Calculated properties

Crystal & Symmetry & Case & Method & Volume [A^3/atom] & expt. \\
\hline
tetragonal Li₂NaSeCl & I4mm & - & SCAN+rVV10 & 21.6 & - \\
tetragonal ordered CuIn₀.₅Al₀.₅Se₂ & I-4 & - & PET-OMat-S (machine-learned potential) & 23.7 & - \\
orthorhombic ordered CsZnAs₀.₇₅P₀.₂₅ & Imm2 & - & PBEsol & 29.2 & - \\
monoclinic AgCoTe₄ & P2/m & at 1.5 GPa & HISS & 24.8 & - \\
GaAs & P42/mnm & +3.6% biaxial strain in the (001) plane & Tersoff (force field) & 24.9 & unstrained GaAs (F-43m): volume 22.59 Å³/atom (diffraction) \\
tetragonal Co₂Ba₂OSe₂F₂ & I4/mmm & - & HSE06 & 19.0 & - \\
monoclinic SnPbS₂ & Cm & - & BEEF-vdW & 28.3 & - \\
triclinic HgZnCd₄Se₆ & P1 & - & revPBE0 & 28.5 & - \\
rhombohedral ScCdS₂ & R-3m & - & LDA & 19.1 & - \\
monoclinic CaP₂ & P2₁/m & - & PBEsol & 19.4 & - \\
cubic MoGe & P2₁3 & - & PBEsol & 15.1 & - \\
tetragonal SnCs₂Cl₄Br₂ & I4/mmm & - & PET-OMAD-S (machine-learned potential) & 32.3 & - \\
tetragonal Pt₂RhSc & P4/mmm & -1% uniaxial strain along [100] & revTPSS & 15.2 & - \\
NbIrPb & F-43m & - & PET-OMat-S (machine-learned potential) & 21.1 & - \\
trigonal In₂AuPd & P-3m1 & +3% biaxial strain in the (0001) plane & r2SCAN-L & 22.8 & - \\
monoclinic InCu₅ & C2/m & +1.5% biaxial strain in the (001) plane & PBEsol & 13.1 & - \\
orthorhombic Na₂Cs₂PoTe & Imma & - & PBEsol & 40.4 & - \\
monoclinic V₄Ta₂N₃ & C2/m & - & PBEsol & 11.2 & - \\
tetragonal ZnAuPd & I4mm & - & PBEsol & 14.9 & - \\
Sr2Pd3Ge & R-3m & - & PBEsol & 19.7 & - \\
monoclinic ZnN₂F₂ & C2/m & at 1 GPa & vdW-DF2 & 14.2 & - \\
monoclinic ordered Al₂Se₁.₅S₁.₅ & Cm & - & PET-OMAD-S+D3(BJ) (machine-learned potential) & 19.9 & - \\
Ag2InSnSb2 & R3m & -1.5% uniaxial strain along [0001] & PET-OMat-S (machine-learned potential) & 26.4 & - \\
tetragonal HfRbCsBr₆ & I-4 & - & PET-MAD-S 1.6 (machine-learned potential) & 35.2 & - \\